First-principles data

With DFT (PBEsol), we obtain for Y substituting for Hf in HfSiO4 (space group I41/amd) (1 in 6) a lattice constant a of 6.615 Å, a lattice constant c of 5.993 Å, a mean distance from the doped site to its 8 nearest neighbours of 2.279 Å and a change in volume per atom of 2.182 %.
With r2SCAN meta-GGA, we obtain for Ge2MoSi2W (space group P4mm) a lattice constant a of 3.265 Å and a lattice constant c of 8.002 Å.
With DFT (PBE), we obtain for monoclinic ZrO2 (space group P21/c) a lattice constant a of 5.190 Å, a lattice constant b of 5.243 Å, a lattice constant c of 5.379 Å and a β of the conventional cell of 99.68 °. When it is measured, a = 5.145, b = 5.208 Å (monoclinic (baddeleyite), on the paper's own axes).
Calculations on CdO5Zn4 (space group Cm) with DFT (PBE) yield a lattice constant a of 11.10 Å, a lattice constant b of 3.329 Å and a lattice constant c of 8.209 Å.
With DFT (PBEsol), we obtain for C substituting for N (next to 3 Al and 1 Sc) in ScGaAl2N4 (space group Pm) (under +3% of biaxial strain in the (010) plane ({11-20} on the underlying hexagonal axes), 1 in 16) a lattice constant a of 5.293 Å, a lattice constant b of 3.181 Å, a lattice constant c of 5.767 Å, a mean distance from the doped site to its 4 nearest neighbours of 2.076 Å and a change in volume per atom of 0.715 %.
With DFT (PBEsol), we obtain for N substituting for O (NO) (site 2 of 2) in magnesium orthosilicate (space group P-3m1) (6.25% N substitution) a lattice constant a of 5.962 Å, a lattice constant c of 4.817 Å, a mean distance from the doped site to its nearest neighbour of 1.738 Å and a change in volume per atom of 0.891 %.
Calculations on Li substituting for Mg in MgAl2TiO6 (space group P-3m1) (1 in 4) with DFT (PBEsol) yield a lattice constant a of 2.985 Å, a lattice constant c of 14.15 Å, a mean distance from the doped site to its 6 nearest neighbours of 2.100 Å and a change in volume per atom of 0.182 %.
Calculations on AlN4Sc3 (space group P4/mmm) with DFT (PBEsol) yield a lattice constant a of 3.116 Å and a lattice constant c of 8.727 Å.
With r2SCAN+D3(BJ), we obtain for MoS2Se2W (space group Cm) a lattice constant a of 12.77 Å, a lattice constant b of 3.235 Å and a lattice constant c of 5.605 Å.
With PBE+D3(BJ), we obtain for Te substituting for S (TeS) (site 3 of 3) in HfSSe (space group P3m1) (1 in every 12 substituted) a lattice constant a of 3.674 Å, a lattice constant c of 18.00 Å, a mean distance from the doped site to its 3 nearest neighbours of 2.868 Å and a change in volume per atom of 2.140 %.
With DFT (PBEsol), we obtain for As3Ga3InP (space group Pm) a lattice constant a of 5.718 Å, a lattice constant b of 4.025 Å and a lattice constant c of 8.084 Å.
Calculations on Bi substituting for Se (site 3 of 4) in W3MoSe8 (space group Pmm2) (1 in 16) with PBE+D3(BJ) yield a lattice constant a of 3.283 Å, a lattice constant b of 13.03 Å, a lattice constant c of 5.686 Å, a mean distance from the doped site to its 3 nearest neighbours of 2.872 Å and a change in volume per atom of 2.160 %.
With DFT (PBEsol), we obtain for GeO8Si3 (space group C2/m) a lattice constant a of 8.492 Å, a lattice constant b of 5.467 Å, a lattice constant c of 4.258 Å and a β of the conventional cell of 90.45 °.
Calculations on Cd substituting for Sb (CdSb) (site 1 of 2) in a sheet of GST124 (1 in every 8 substituted) with DFT (PBEsol) yield a lattice constant a of 4.181 Å, a height between the outermost atoms of 10.91 Å, a mean distance from the doped site to its 6 nearest neighbours of 3.001 Å and a change in area per atom of -0.434 %.
With DFT (PBE), we obtain for PtSeTe (space group P3m1) a lattice constant a of 3.952 Å, a lattice constant c of 5.242 Å, a density of 9.407 g/cm³, a mean distance to the nearest neighbour of 2.628 Å and a shortest distance between two atoms of 2.606 Å.
Calculations on Ga substituting for Zn (GaZn) in cubic zinc telluride (1 in every 16 substituted) with r2SCAN meta-GGA yield a lattice constant a of 6.139 Å, a mean distance from the doped site to its 4 nearest neighbours of 2.775 Å and a change in volume per atom of 1.243 %.